Simulation summary

crystal  symmetry  functional  result  expt.
tetragonal FePd3Al4  P4/mmm  r2SCAN  enthalpy of formation -0.7 eV atom⁻¹  -
epsilon-Ag2V4O11  -  HSE06  calculated lowest direct bandgap 2.11 eV; calculated E_g (with SOC) 1.86 eV  Ag2V4O11 (C2/m): band gap = 2.1 eV (nanostructure, UV-vis absorption)
YPt2GaSi  P4/nmm  r2SCAN  ⟨q_Bader⟩(Y) 1.84 e; ⟨q_Bader⟩(Pt) -1.65 e; ⟨q_Bader⟩(Ga) 0.40 e; ⟨q_Bader⟩(Si) 1.06 e  -
orthorhombic Ta2Nb3O12  Pbcn  r2SCAN  5d orbital population per Ta atom (occupied states) 2.3; centre of gravity of the occupied Ta 5d states with respect to the Fermi energy -7.24 eV; 4d orbital population per Nb atom (occupied states) 2.6; centre of gravity of the occupied Nb 4d states with respect to the Fermi energy -6.97 eV; 2p orbital population per O atom (occupied states) 4.8; centre of gravity of the occupied O 2p states with respect to the Fermi energy -6.05 eV  -
BiRh2Te3  P-3m1  r2SCAN+rVV10  Bi-6s N(E_F) per eV per Bi atom 0.013; Bi-6p N(E_F) per eV per Bi atom 0.30; Rh-4d N(E_F) per eV per Rh atom 0.18; Te-5s N(E_F) per eV per Te atom 0.011; Te-5p N(E_F) per eV per Te atom 0.13  -
orthorhombic Ba2CuAsP  Pmmn  r2SCAN+rVV10  absorption cross section per unit volume of a small sphere in water from 400 to 700 nm 16 μm²/μm³; absorption cross section per unit volume of a small sphere in water from 700 to 1350 nm 7.5 μm²/μm³  -
Zr5ZnSi3  P63/mcm  r2SCAN  minimum zirconium–zinc bond distance d_min 2.70 Å; minimum zirconium–silicon bond distance d_min 2.79 Å; closest Zr–Zr contact distance 2.83 Å  -
tetragonal TaNbVRu  P4mm  r2SCAN  average interband ε₂ between 800 and 2500 nm 50  -